{"formula": "KBr3", "sg": "Pnnm", "xc": "r2SCAN+rVV10", "average volume per atom [Å³ per atom]": 33.4}
{"formula": "tetragonal Ba2Ra3Ge3", "sg": "I4cm, tetragonal", "xc": "r2SCAN", "average volume per atom [Å³ per atom]": 40.2}
{"formula": "monoclinic LiWO3(OH)·H2O", "sg": "Pc, monoclinic", "xc": "r2SCAN+rVV10", "average volume per atom [Å³ per atom]": 10.1}
{"formula": "monoclinic LiSbSe2", "sg": "Cm, monoclinic", "xc": "r2SCAN+rVV10", "average volume per atom [Å³ per atom]": 23.8}
{"formula": "NaGaH4", "sg": "Cmcm", "xc": "r2SCAN+rVV10", "average volume per atom [Å³ per atom]": 12.6, "observed": "volume = 13.32 Å³/atom (diffraction)"}
{"formula": "Cd2SeCl2", "sg": "P3m1", "xc": "r2SCAN+D4", "average volume per atom [Å³ per atom]": 26.3}
{"formula": "cubic Be4ReGe", "sg": "F-43m, cubic", "xc": "PBEsol", "average volume per atom [Å³ per atom]": 9.8}
{"formula": "rhombohedral NiCu3S8", "sg": "R-3, rhombohedral", "xc": "r2SCAN", "average volume per atom [Å³ per atom]": 15.9}
{"formula": "hexagonal Hf2GeP", "sg": "P63/mmc, hexagonal", "xc": "PBEsol", "average volume per atom [Å³ per atom]": 18.5}
{"formula": "orthorhombic MoO3", "sg": "C2221, orthorhombic", "xc": "r2SCAN+D4", "average volume per atom [Å³ per atom]": 16.5, "observed": "MoO3 (Pnma): volume = 12.68 Å³/atom (diffraction)"}
{"formula": "AlB2-type LuB2", "sg": "P6/mmm", "xc": "r2SCAN", "average volume per atom [Å³ per atom]": 11.1, "observed": "volume = 11.26 Å³/atom (diffraction)"}
{"formula": "CaIn2Te", "sg": "I4/mmm", "xc": "PBEsol", "average volume per atom [Å³ per atom]": 27.7}
{"formula": "Sr2CdN2", "sg": "I4/mmm", "xc": "r2SCAN+rVV10", "average volume per atom [Å³ per atom]": 20.1}
{"formula": "monoclinic BeFeLaB", "sg": "Pc, monoclinic", "xc": "r2SCAN+rVV10", "average volume per atom [Å³ per atom]": 15.0}
{"formula": "orthorhombic CaLiN", "sg": "Pnma, orthorhombic", "xc": "r2SCAN", "average volume per atom [Å³ per atom]": 14.1}
{"formula": "Mn3B4", "sg": "Immm", "xc": "r2SCAN", "average volume per atom [Å³ per atom]": 8.1, "observed": "volume = 8.24 Å³/atom (diffraction)"}